Calculated properties

* Sr₃CaS₃O (P4/mmm): r2SCAN meta-GGA hole effective mass m_h* harmonically averaged over directions 1.107 m_0, maximum zone-centre phonon frequency ω_max of the modelled cell 273.1 cm-1
* MgSe (R3m): DFT (PBEsol) speed of sound (shear waves, polycrystal) 2.124 km/s, Debye temperature from elastic wave velocities 239.9 K
* Zn2CdTe3 (Cmc21): Stillinger-Weber (force field) (remark: without LO-TO splitting) highest optical phonon frequency at Γ 273 cm-1
* Sc₄SnC₂Se (P-6m2): MACE-MPA-0 (machine-learned potential) enthalpy of formation -0.96 eV per atom
* Mg₂CdHgTe₄ (P3m1), +2% (0001) biaxial strain, out-of-plane dimension fixed: mBJ calculated E_g 1.11 eV
* Pb₂F₂ClBr (P4mm): PET-MAD-S 1.6 (machine-learned potential) lowest optical phonon frequency at Γ (imaginary shown as negative) 35.47 cm-1
* cinnabar CdTe (P3₁21), +2.4% (10-10) biaxial strain, out-of-plane dimension fixed: HSE06 hybrid DFT calculated minimum direct energy gap 0.928 eV [lab value: unstrained CdTe (F-43m): band gap = 1.56 eV (bulk)]
* Ta₂O₅ (Pmmn), +1.5% [010] uniaxial strain: DFT (PBEsol) (remark: without LO-TO splitting) highest optical phonon frequency at Γ 967 cm-1
* CdB₂O₄ (Cccm): r2SCAN meta-GGA static dielectric constant ε_0 10.2
* Sn5S4Se (I4/mmm): DFT (PBEsol) elastic stiffness c44 16.62 GPa, isotropic Poisson ratio (VRH) 0.283, polycrystalline longitudinal sound velocity 4.287 km/s, speed of sound (shear waves, polycrystal) 2.360 km/s, Debye temperature from elastic wave velocities 270.9 K
* RbGaH₄ (F-43m), -0.5% (111) biaxial strain: r2SCAN meta-GGA static dielectric constant ε_0 5.4
* CaZnO₂ (P4/mmm): AM05 (remark: doubtful: the cell and its end members may not have kept one structure) ΔE_mix vs. Fm-3m CaO and Fm-3m ZnO 108.7 meV atom⁻¹
* TiPdGe (P-62m), +3.6% (0001) biaxial strain, out-of-plane dimension fixed: r2SCAN meta-GGA average nearest-neighbor distance ⟨d_NN⟩ 2.629 angstrom, distance from germanium to the closest atom in its first coordination shell 2.546 angstrom, longest Ge bond length in the first coordination shell 2.790 angstrom
* Pb₃Sn₂SeTe₄ (I4mm), -1.2% [100] uniaxial strain: HSE06 hybrid DFT cell volume per atom 32.7 Å³/atom
* K₂HgPbO₄ (P2/m): evGW@r2SCAN calculated minimum direct energy gap 1.669 eV
* Ge₂STe (R3m), under 2 GPa: DFT-LDA (remark: doubtful: the gap is so narrow that the bands may be crossed or inverted) calculated E_g 0.12 eV
* InGa₃P₂Sb₂ (Pm), -3% [100] uniaxial strain: r2SCAN meta-GGA electronic DOS in a window of about ±0.2 eV centered on the Fermi energy 0.031 states/eV per atom, strain-induced change in total energy 9.244 meV atom⁻¹, uniaxial stress (tension positive) -3.933 GPa
* Cd₄S₃Se (Cm): r2SCAN meta-GGA (remark: without LO-TO splitting) highest optical phonon frequency at Γ 287 cm-1
* MgHgS₂ (R3m): DFT (PBEsol) (remark: doubtful) static dielectric constant ε_0 12.5
* LaZnHfAs₃ (P2₁/m): r2SCAN meta-GGA cell length a 8.075 angstrom, b lattice parameter 3.972 angstrom, lattice constant c 8.932 angstrom, volumetric mass density 7.300 g/cm^3, average nearest-neighbor distance ⟨d_NN⟩ 2.642 angstrom, conventional unit-cell parameter β 105.3 deg
* NiMoO₃ (R-3), +1% (0001) biaxial strain: r2SCAN meta-GGA lowest optical phonon frequency at Γ (imaginary shown as negative) -250.4 cm-1
* AlTiPt₆ (P4/mmm): r2SCAN meta-GGA volumetric mass density 17.37 g/cm^3, average nearest-neighbor distance ⟨d_NN⟩ 2.753 angstrom, cell length a 3.907 angstrom, lattice constant c 7.799 angstrom, average distance from the Al site to its 12 nearest neighbors 2.768 angstrom
* Pd2B (C2/m): HSE06 hybrid DFT electronic DOS in a window of about ±0.2 eV centered on the Fermi energy 0.278 states/eV per atom
* VNb₅N₆ (P-62m): r2SCAN+D3(BJ) electronic DOS in a window of about ±0.4 eV centered on the Fermi energy 0.219 states/eV per atom
* MgSc₂In (Cmcm): DFT (PBEsol) calculated E_g 0.00 eV
* zinc-blende BeSe (F-43m): DFT-LDA (remark: without LO-TO splitting) highest optical phonon frequency at Γ 524 cm-1 [lab value: BeSe (F-43m): highest zone-centre phonon = 501 cm⁻¹ (film, Raman scattering)]
* In3Ga2N4As (R3m), +2.25% uniaxial strain along [0001]: DFT (PBEsol) lowest optical phonon frequency at Γ (imaginary shown as negative) 43.15 cm-1
* BaSrF₂ (R-3m): HSE12s K_0 36 GPa
* BaMgAgBi (F-43m): TM enthalpy of formation -0.27 eV per atom
* trigonal Ti₂C (R-3m): DFT (PBEsol) enthalpy of formation -0.71 eV per atom
* Sn₆SiO₈ (F-43m): DFT-LDA K_0 50 GPa
* Fr₂Mn₂BrCl₅ (Amm2): LDA+U (remark: not the ground state) magnetic moment 1.00 μB per atom